We ran SevenNet-0 (machine-learned potential) on Ir3Co5 in Fmm2 (-3.6% biaxial strain in the (100) plane, other dimensions held) and found that its elastic strain energy is 57.59 meV atom⁻¹ and its average in-plane stress (σ_xx + σ_yy)/2 (tensile > 0) is -23.81 GPa.
We ran SevenNet-l3i5+D3(BJ) (machine-learned potential) on In2Ga3SbAs4 in R3m and found that its K_0 is 56 GPa.
When LuHfNO2 in Pmma is calculated with r2SCAN, the calculated band-gap energy is 1.5 eV.
When W2MoO9 in Cmmm (+2% biaxial strain in the (001) plane) is calculated with PBE, the calculated band-gap energy is 0.3 eV.
When Li2GaAlO4 in C2/m is calculated with RPBE, the V/N is 9 Å3/atom.
We ran PET-MAD-S 1.6 (machine-learned potential) on Cr3Si-type Mo3Pt ((111)-plane biaxial strain: +1%) and found that its V/N is 16 Å3/atom. Measurements on unstrained Mo3Pt (Pm-3n) find a volume of 15.50 Å³/atom (diffraction).
We ran PBE on Sc2AlN3 in I4/mmm ((110)-plane biaxial strain: -2.4%) and found that its V/N is 10 Å3/atom.
We ran PBE0 on GaInBN3 in P3m1 and found that its calculated band-gap energy is 2.5 eV.